1. HgGa4As4Se (#160): HSE06, with r2SCAN's spin-orbit correction calculated bandgap of the photodiode absorber 0.88 eV
2. MgZnTeSe (R3m): r2SCAN+rVV10 largest principal value of the r2SCAN BTE lattice thermal conductivity tensor at 300 K 7.67 W/m-K
3. MgHgSe2 (#122): r²SCAN ΔEf -0.85 eV/atom
4. Rh2MnPb (Fm-3m): r²SCAN site magnetic moment (max.) 4.08 Bohr magnetons, saturation magnetic polarisation Js 0.91 T, Fermi-level spin polarization magnitude 58 %; vs measured: saturation moment per atom 1.03 μB (saturation magnetisation)
5. pyrite-type PbO2 (Pa-3): r²SCAN magnetization M 0.00 μB per atom
6. Cs2IrOCl5 (Cmcm), (011) surface: r²SCAN surface energy σ 0.11 J/m2
7. Bi2W3O12 (#14): HSE06 low-frequency dielectric constant 22.4
8. D023 zirconium trialuminide (#139): linear response in r2SCAN electron-phonon coupling constant λ 0.18
9. CaHoV2O6 (#4): r2SCAN+U V/N 10.9 Å³ per atom
10. Al2Sn2O7 (#15): HSE06 magnetization M 0.00 μB per atom
11. LaNi2Rh3 (#191): r²SCAN ρph(300 K) along the best-conducting direction (r2SCAN, SOC-corrected where applicable) 24.78 micro-ohm cm
12. Er6Cu16Al7 (#225): r²SCAN (remark: 4f moments left out) magnetization M 0.00 μB per atom
13. Zr2CuGe4 (#63): r²SCAN resistivity ρ at 300 K 28.1 micro-ohm cm
14. Tm3Sc2Al3O12 (#230): r²SCAN high-frequency dielectric constant ε∞ (r2SCAN) 3.65
15. FeNi6Ge (Fm-3m): r²SCAN mass density 9.09 g cm⁻³, E_compound − E_competing phases 30 meV atom⁻¹, cohesive energy Ec 4.72 eV/atom, DOS(EF) 0.62 per eV per atom
16. TaMoN (#129): r²SCAN bulk modulus B 324 GPa
17. Sn5Te4S (R3m): r2SCAN+rVV10 mass density 6.27 g cm⁻³, E_compound − E_competing phases 29 meV atom⁻¹, cohesive energy Ec 3.34 eV/atom
18. BaCuSn2 (#63), (110) surface plane: PBEsol electron work function 2.84 eV
19. ZrTiAs (#139): r²SCAN r2SCAN resistivity of a square wire of width 8 nm at 300 K, including any spin-orbit correction 31.9 micro-ohm cm, r2SCAN Drude scattering time τ of electrons at 300 K, including any SOC correction 19.0 fs, r2SCAN Ziman electron-phonon resistivity at 77 K, SOC-corrected where applicable 2.17 micro-ohm cm, ħω_p (r2SCAN, incl. any SOC correction) 3.56 eV, temperature coefficient of the phonon-limited resistivity at 300 K 0.388 % per K, r2SCAN electrical resistivity anisotropy ratio (max/min, including any SOC correction) 3.83
20. BeSnSb2 (#122): AMSET without the carriers' screening of phonons (r2SCAN's bands fitted to HSE06's, with spin-orbit coupling) S (AMSET, p = 10¹⁹ cm⁻³, T = 900 K) 222 uV/K, hole POP scattering rate at 900 K (undoped crystal) 17.3 per ps, Fröhlich scattering fraction for holes in the impurity-free crystal at 900 K 76 %, σ (p = 10¹⁹ cm⁻³, 900 K, AMSET) 424 S/cm
21. GdAgTe2 (P-421m), temperature: 300: Boltzmann equation in the hybrid HSE06 (remark: without scattering by spins) direction-averaged lattice thermal conductivity κ_lat at 300 K from the HSE06 phonon BTE 1.02 W/m-K, smallest eigenvalue of κ_lat (HSE06, phonon BTE, T = 300 K) 1.01 W/m-K, anisotropy factor κ_lat(max)/κ_lat(min) at T = 300 K from the BTE with the HSE06 hybrid functional 1.01
22. RaZr2O5 (#12): r²SCAN BTE-calculated LTC along the a axis at 300 K using r2SCAN 1.65 W/m-K, phonon thermal conductivity along b at 300 K from r²SCAN Boltzmann transport calculations 3.06 W/m-K, lattice thermal conductivity along [001] at 300 K obtained by solving the BTE with r2SCAN force constants 1.83 W/m-K, κ-weighted median phonon MFP (r2SCAN, BTE, 300 K) 5.8 nm, isotopically pure average lattice thermal conductivity at 300 K (r2SCAN, BTE) 2.16 W/m-K, Γ_4ph/Γ_total of heat-carrying phonons at 300 K (r2SCAN, BTE) 12.0 %
23. V12Ge3Sb (Pmmm): PBEsol V/N 13.4 Å³ per atom
24. Cd2ZnTe3 (#9): derived from AMSET without the carriers' screening of phonons (r2SCAN's bands fitted to HSE06's, with spin-orbit coupling), and from the phonons' Boltzmann equation (r2SCAN+rVV10) peak n-type ZT at 600 K with the lattice thermal conductivity scaled from 300 K 0.152
25. Cd4Te3Se (#25): G₀W₀@r2SCAN (with r2SCAN's spin-orbit coupling added) calculated minimum direct band gap (G0W0+SOC) 1.39 eV, calculated minimum direct gap minus fundamental gap from G0W0 with spin-orbit coupling 0.00 eV
26. Bi4InTe7 (#164): r2SCAN+rVV10 mass density 7.48 g cm⁻³, E_compound − E_competing phases 17 meV atom⁻¹, cohesive energy Ec 2.78 eV/atom, DOS(EF) 0.34 per eV per atom
27. MgSb4O9 (#13): HSE06 a-axis lattice thermal conductivity at 300 K (BTE, HSE06) 4.34 W/m-K, lattice thermal conductivity κb at 300 K from HSE06 BTE calculations 4.93 W/m-K, phonon thermal conductivity along c at 300 K from Boltzmann transport calculations with the HSE06 hybrid functional 6.58 W/m-K, Λ at κ_cum/κL = 0.5 (HSE06 phonon BTE, 300 K) 65.8 nm, direction-averaged LTC in the isotopically pure limit at 300 K (phonon BTE at the HSE06 level) 5.13 W/m-K, τ_4ph⁻¹/τ_tot⁻¹ for heat-carrying phonons at T = 300 K (HSE06, Boltzmann equation) 6.0 %
28. Nb4CrSi3 (I4/mcm), (111) surface: r²SCAN surface energy σ 2.39 J/m2
29. Na3Cd2In9 (#71), (012) surface plane: r2SCAN+rVV10 surface energy σ 0.65 J/m2
30. Ho2CdTe4 (#227), (311) surface plane: r²SCAN surface energy σ 0.50 J/m2
31. Sb2AsS2 (C2/m): r²SCAN modulus of rigidity 17 GPa, elastic modulus (E) 43 GPa
32. CdAlSbTe (#160), temperature: 300, mass of: Cd, mass: 21.1: Boltzmann equation in r2SCAN+rVV10, with Cd's mass set to 21.1 off-diagonal share of the phonon thermal conductivity at 300 K from r2SCAN Boltzmann transport with one atomic species assigned a different mass 0.48 %, Γ_4ph/Γ_total of heat-carrying phonons at 300 K (r2SCAN, BTE, mass of one element changed) 17.8 %, κ-weighted median phonon MFP at 300 K with mass substitution on one element (Boltzmann transport, r2SCAN meta-GGA) 94.8 nm, a-axis lattice thermal conductivity κ_lat at 300 K with mass substitution on one element (r2SCAN, phonon BTE) 12.14 W/m-K, b-axis lattice thermal conductivity at 300 K (BTE, r2SCAN) with the atomic mass of one element changed 12.14 W/m-K, lattice thermal conductivity along the c axis at 300 K (BTE, r2SCAN, one element's mass modified) 10.54 W/m-K